DFT results

| Formula | Symmetry | Functional | Remark | Result | measured |
|---|---|---|---|---|---|
| orthorhombic gadolinium scandium oxide | - | RPBE | - | static dielectric constant 35.0 | static permittivity = 23.8 (capacitance at room temperature) |
| Pb7O4(BO3)Br3 | C2/c | rev-vdW-DF2 | - | volume 21.7 Å³ per atom | volume = 21.17 Å³/atom (293 K, diffraction) |
| Cr2O3 | R-3c | r2SCAN | without LO-TO splitting | highest zone-center phonon 671 cm⁻¹ | - |
| Al20 La1 Ti2 | Fd-3m, No. 227 | r²SCAN+rVV10 | - | formation energy -0.25 eV per atom | - |